Crystal; Symmetry; Case; experimental value; Functional; Remark; Result
Na3Li3Cl4I2; #10; neutral chlorine vacancy (V_Cl) (site 2 of 2), supercell of 24 atoms; -; PBE; -; "net spin moment of the cell 0.933 μB; largest spin moment on one atom 0.312 μB"
VRu2IrO8; #6; -; -; BLYP; doubtful: it includes the strain energy of another functional's geometry; energy of mixing from Ru3IrO8 and V3IrO8 in the P2/m structure 10.82 meV/atom
BVS4; #82; molybdenum on the vanadium site (Mo_V), sublattice concentration 1/5; -; PBE; doubtful: it includes the strain energy of another functional's geometry; substitution energy 0.74 eV
PtS2; #164; -; volume = 18.26 Å³/atom (diffraction); PET-OMat-S+D3(BJ) (machine-learned potential); -; volume 17.2 Å³/atom
In3GaPAs3; #160; -; -; PBEsol; -; "lattice constant a 4.193 Å; lattice constant c 41.26 Å"
rock-salt NaBr; #225; -; shear modulus = 11.57 GPa (rock salt, 295 K, Hill average of single-crystal constants, ultrasonic pulse), Young's modulus = 29 GPa, C11 = 38.7 GPa (rock-salt, single crystal, 293 K), C12 = 9.86 GPa (NaCl type, single crystal, 4.2 K), C44 = 10.15 GPa (single crystal, 298 K); r2SCAN; -; "hole mass (harmonic mean over directions) 1.056 m_e; shear modulus (Hill average) 13.66 GPa; Young's modulus (Hill average) 34.10 GPa; elastic constant C11 48.33 GPa; elastic constant C12 9.68 GPa; elastic constant C44 10.80 GPa"
HgZnSeTe; #156; -; -; PET-MAD-S 1.6 (machine-learned potential); -; formation energy -0.45 eV/atom
Ga2AlP2As; #156; -; -; PBEsol; -; "lattice constant a 3.903 Å; lattice constant c 9.568 Å; density 3.990 g/cm³; mean distance to the nearest neighbour 2.371 Å; shortest distance between two atoms 2.350 Å"